DFT results

crystal; space group; system; functional; remark; result; expt.
In2Te5; I4/m; -; AM05; -; mean atomic volume 34.5 Å³ per atom; In2Te5 (C2/c): volume 35.19 Å³/atom (diffraction)
rock-salt potassium fluoride; -; -; PBEsol; -; static k value 6.0; static permittivity 5.5 (NaCl type, infrared reflectivity oscillator fit)
trigonal yttrium scandium nitride YSc2N3; P-3m1; -; r2SCAN; -; "theoretical density 4.884 g/cm³; average nearest-neighbor distance 2.307 Å"; -
trigonal cadmium mercury selenide CdHgSe2; P3m1; [1-100] axis strained uniaxially by +1.5%; PBE; without LO-TO splitting; highest-frequency Γ mode without LO–TO splitting 168 cm-1; -
monoclinic Be2NiMgAl2 intermetallic; Pm; at 12 GPa; PBE; -; theoretical density 3.554 g/cm³; -
monoclinic zirconium titanium nitride ZrTi7N4; Cm; -; PET-OMat-S (machine-learned potential); -; formation energy from the elements -1.33 eV per atom; -
Ga3NAs2; I-4m2; -; CHGNet 0.3.0 (machine-learned potential); without LO-TO splitting; highest-frequency Γ mode without LO–TO splitting 288 cm-1; -
tetragonal calcium strontium oxide CaSrO4; I422; [001] axis strained uniaxially by +3%; r2SCAN; -; "strain energy Es 7.763 meV per atom; uniaxial stress (+ tensile, − compressive) 6.558 GPa"; -
monoclinic titanium tantalum niobium nitride TiTa2Nb2N5; C2/m; under biaxial strain of +1% in the (001) plane, other dimensions fixed; PBE; -; "average nearest-neighbor distance 2.162 Å; d_min(N–first shell) 2.113 Å; longest N–X distance (X = first-shell neighbor) 2.331 Å"; -
tetragonal Ba3F2O5Y2; I4/mmm; same cell size and shape as Ba3In2O5F2; PBEsol; -; average electron effective mass 0.66 m0; -
wurtzite cadmium selenide; P63mc; -; LDA; -; computed Eg 0.62 eV; band gap 1.75 eV (hexagonal)
hexagonal MoS2Te2Ti; P-6m2; +0.75% (0001) biaxial strain; LDA; -; net magnetization 0.00 μ_B/atom; -
trigonal hafnium molybdenum nitride HfMoN2; P-3m1; -1.6% (10-10) biaxial strain; PBE; -; mean atomic volume 10.8 Å³ per atom; -
hexagonal vanadium molybdenum nitride VMo2N3; P63/mmc; -; PBE; -; formation energy from the elements -0.84 eV per atom; -
calcite-type titanium borate; R-3c; -; AM05; -; net magnetization 0.20 μ_B/atom; -
orthorhombic CrCuO4Sb; Imma; -; PBE+U; -; mean atomic volume 12.5 Å³ per atom; -